| compound | symmetry | theory | remark | highest optical phonon frequency at Γ [1/cm] | expt. |
|---|---|---|---|---|---|
| KNa(IO3)2 | P21/c | r²SCAN | without LO-TO splitting | 803 | - |
| cubic F$_4$Li$_2$Mg | Fd-3m | r²SCAN | without LO-TO splitting | 548 | - |
| hexagonal Be$_3$O$_{24}$Si$_9$Y$_2$ | P6/m | r²SCAN | without LO-TO splitting | 1235 | - |
| BiB3O6 | R3 | HSE | without LO-TO splitting | 1485 | BiB3O6 (C2): highest zone-centre phonon = 1484 cm⁻¹ (single crystal, 300 K, polarized infrared reflectivity) |
| zircon-type scandium vanadate | I4$_1$/amd | r²SCAN | without LO-TO splitting | 939 | highest zone-centre phonon = 914.2 cm⁻¹ (powder, Raman) |
| orthorhombic CNbO$_4$ | Cmm2 | GGA-PBE | without LO-TO splitting | 1659 | - |
| BAsO3 | R3c | r²SCAN | without LO-TO splitting | 1224 | - |
| tetragonal Ag$_2$Br$_3$ClNa$_2$ | P4/mmm | GGA-PBEsol | without LO-TO splitting | 202 | - |
| HgBF4 | C2/m | HSE | without LO-TO splitting | 1116 | - |
| alpha-rubidium carbonate | P6$_3$/mmc | r²SCAN | without LO-TO splitting | 1408 | - |
| orthorhombic F$_7$In$_2$K | Cmmm | r²SCAN | without LO-TO splitting | 545 | - |
| orthorhombic NaTe | Cmcm | r2SCAN+rVV10 | without LO-TO splitting | 203 | - |